Calculated properties

compound; symmetry; case; lab value; method; remark; calculated bandgap [eV]
gallium scandium aluminum oxide GaScAl₂O₆; R3; under biaxial strain of -2.25% in the (0001) plane; -; AM05; -; 5.13
1T-HfSe2; P-3m1; -; band gap 1.13 eV (CdI2 type, indirect, optical absorption); GW (G₀W₀@PBE); -; 1.00
indium gallium aluminum arsenide InGa₃Al₃As₇; Cm; -; -; DFT (PBEsol); -; 0.78
Ge₃Si₃N₈; C2; -3% strain applied along the [001] axis; -; DFT (PBEsol); -; 2.79
silver gold oxide AgAuO; P4/mmm; P = 2.5 GPa; -; PW91; -; 0.00
yttrium indium aluminum nitride Y₃InAlN₅; Cm; at the lattice parameters of Sc₃InAlN₅; -; r2SCAN meta-GGA; -; 1.39
magnesium manganese sulfide MgMnS₂; C2/m; -; -; HSE06 hybrid DFT; -; 3.04
t-Te; -; -; band gap 0.33 eV (0 K); r²SCAN+D3(BJ); -; 0.31
manganese iron titanium oxide MnFeTiO₅; Cm; -; -; HSE06 hybrid DFT; -; 2.13
rock-salt LiCl; Fm-3m; +1% biaxial strain in the (110) plane; unstrained LiCl (rock salt, Fm-3m): band gap 9.4 eV (mostly low-temperature values); DFT (PBEsol); -; 6.24
Na₄AuTl₃ intermetallic; P4̄m2; -; -; WC; -; 0.00
Sn2CN4; Aea2; -; -; RPBE; -; 1.92
NiCu₃ intermetallic; R3̄m; -; Cu0.75Ni0.25 (alloy, Fm-3m): band gap 0 eV (metallic, no gap); revTPSS; -; 0.00
Zn₃O₂Se; P6̄m2; P = 5 GPa; -; revPBE; -; 0.00
1T-PtS₂; -; -; band gap 0.95 eV; HSE06 hybrid DFT; -; 1.20
AlB₃N₄; Pmm2; P = 2 GPa; -; GLLB-SC; -; 4.51
GeO₂; I4̄m2; -; GeO2 (rutile, P42/mnm): band gap 4.68 eV (10 K, optical absorption); DFT-LDA; -; 4.11
zirconium titanium oxide ZrTiO₄; Pmma; -; ZrTiO4 (alloy, Pbcn): band gap 3.65 eV (diffuse reflectance at room temperature); DFT (PBEsol); -; 2.03
Sn2WO5; C2/m; on the lattice of Pb2WO5; -; HSE06@PBE; -; 3.28
sodium lithium selenide NaLiSe₂; P6₃/mmc; at the lattice parameters of NaLiS₂; -; HSEsol; -; 1.30
mercury zinc sulfide HgZnS₂; Cm; under biaxial strain of -1.5% in the (010) plane; -; PBE0@PBE; -; 2.24
GeSi₄; R3̄m; shear strain of +3.6% between the [112̄0] and [11̄00] directions; Si0.8Ge0.2 (alloy, amorphous): optical gap 1.62 eV (film, hydrogenated (a-Si1-xGex:H), glow discharge); DFT (PBEsol); doubtful: the gap is so narrow that the bands may be crossed or inverted; 0.13
WMoAl₁₀ intermetallic; P312; ε = +2% along [112̄0], all other strain components zero; -; DFT (PBE); -; 0.00
Mg₂NF; P3̄m1; -; -; r2SCAN meta-GGA; doubtful; 0.75
NbMoN2; Imm2; +3% biaxial strain in the (001) plane; -; r2SCAN meta-GGA; -; 0.00
strontium tin hafnium oxide SrSnHf₂O₆; P4/mmm; -; -; DFT (PBEsol); doubtful; 2.95
PbRu3O8; C2/m; -; -; DFT (PBE); -; 0.00
zinc phosphide Zn₃P₂; Ia3̄; -; Zn3P2 (tetragonal, P42/nmc): band gap 1.5 eV (direct); DFT (PBEsol); -; 0.22
Cs₂CuAsBr₆; P4/mmm; -; -; PBEsol+SOC; -; 0.00
barium calcium titanium oxide BaCaTi₂O₆; I4̄2m; under biaxial strain of +2.4% in the (100) plane; -; HSE03; -; 3.20
Ga₄P₃As; P4̄m2; under biaxial strain of -2.4% in the (001) plane; GaP0.75As0.25 (alloy, F-43m): band gap 2.12 eV (300 K, indirect, single-crystal epitaxial film, optical measurement); HSE06@PBE; -; 1.74
GeSi₂N₄; Pm; under biaxial strain of +3% in the (001) plane; -; HSE06@PBE; -; 4.41